orthorhombic germanium(II) selenide, two-dimensional crystal, 1-layer-thick film by HSE06@PBE → VBM depth below vacuum 4.75 eV; vs measured: GeSe (orthorhombic (GeS-type, Pnma)): ionisation energy 5.47 eV (photoemission)
Zn3S2Se in Imm2, (100) surface, 5.8 Å film by DFT (PBEsol) → VBM depth below vacuum 5.88 eV
MoTe₄Br in P1̄, triclinic, two-dimensional crystal, 2 ML by HSE06 hybrid DFT → VBM depth below vacuum 5.30 eV
Al₂NP in P3m1, trigonal, (112̄0) surface plane, 8.6-Å-thick slab by DFT (PBEsol) → VBM depth below vacuum 5.03 eV
In₂GaAs₃ in Cc, monoclinic, (010) surface plane, 6.3-Å-thick slab by vdW-DF-C09 → VBM depth below vacuum 4.99 eV
lanthanum orthoantimonate in Pbcn, orthorhombic, (010) surface plane, 19.4-Å-thick slab by HSE06@PBE → VBM depth below vacuum 6.49 eV
Hf4ZrS10, sheet by HSE06 hybrid DFT → VBM depth below vacuum 6.90 eV
SiC in P-6m2, sheet, 3 layers by DFT-LDA → VBM depth below vacuum 5.16 eV; vs measured: SiC (phase not stated): ionisation energy 6.5 eV (approximate value)
4H-SnS2 in P63mc, sheet, 1 layer by DFT-LDA → VBM depth below vacuum 6.98 eV; vs measured: SnS2 (P-3m1): ionisation energy 6.44 eV (single crystal, 300 K, slight surface contamination, possible band bending, XPS)
K₃GaP₂ in C2/c, monoclinic, (110) surface plane, 14.6-Å-thick slab by HSE06@PBE → VBM depth below vacuum 3.94 eV
aluminium antimonide in F4̄3m, cubic, (110) surface plane, 17.6-Å-thick slab by DFT (PBE) → VBM depth below vacuum 4.81 eV; vs measured: ionisation energy 5.15 eV (single crystal, (110) face, photoelectric threshold)
AgP₂BiSe₆, two-dimensional crystal by DFT-LDA (remark: doubtful) → VBM depth below vacuum 5.96 eV